Calculated properties

NaIn4I5 in R-3m, +3.6% biaxial strain in the (0001) plane / r2SCAN meta-GGA / volume 42 Å³ per atom
tetragonal TiSrO3 in I4/mcm, No. 140, at 3 GPa / HSE06 hybrid DFT / volume 12 Å³ per atom; vs experiment: TiSrO3 (I4/mcm) at ambient pressure: volume 11.84 Å³/atom (diffraction)
C18H12N4 in P-1, at 0.5 GPa / r²SCAN+D3(BJ) / volume 10 Å³ per atom; vs experiment: C18H12N4 (P-1) at ambient pressure: volume 11.19 Å³/atom (295 K, diffraction)
orthorhombic IrMo in Pnma, No. 62, -2% uniaxial strain along [001] / DFT (PBEsol) / volume 14 Å³ per atom; vs experiment: unstrained IrMo (Pmma): volume 14.64 Å³/atom (diffraction)